Computed values

According to r2SCAN+D3(BJ), Au₂GeSe₃ (Cmc2₁, no. 36) ((100) plane strained biaxially by +1.5%) has a first-shell Au bond distance (max.) of 2.443 angstrom and an out-of-plane strain ε_⊥ for the (100) orientation of -2.299 %.
According to HSE12, RbZn4P3 (R-3m) has a calculated bandgap of 1.30 eV.
According to HSE06, AgBrSrTe (P4/nmm, no. 129) has an E_f of -1.37 eV atom⁻¹.
According to MS2, Co₂Ge₂Hf (I4/mmm, no. 139) (remark: doubtful: it includes the strain energy of another functional's geometry) has an E_f of -0.48 eV atom⁻¹.
According to PBEsol, Fe₃Ni₁₂Pt (P4/mmm, no. 123) has a stiffness matrix element C13 of 184.8 GPa, a stiffness matrix element C33 of 315.6 GPa, a stiffness matrix element C44 of 145.2 GPa, a largest atomic spin magnetic moment of 2.885 μ_B, a ν (Hill average) of 0.299 and a polycrystalline longitudinal elastic wave velocity v_l of 6.035 km/s.
According to BEEF-vdW, Si₂Y (Cmcm, no. 63) has a density of states within about 0.2 eV of the Fermi energy of 0.464 states/eV per atom.
In experiments on ISbSe (Pnma), the volume is 31.15 Å³/atom (diffraction). At the PET-MAD-S 1.6+D3(BJ) (machine-learned potential) level, ISbSe (Pnma, no. 62) shows a volume per atom of 31.9 Å^3/atom.
According to SOGGA11, H₄Mg₂Pd (I4/mmm, no. 139) has an E_f of -0.15 eV atom⁻¹.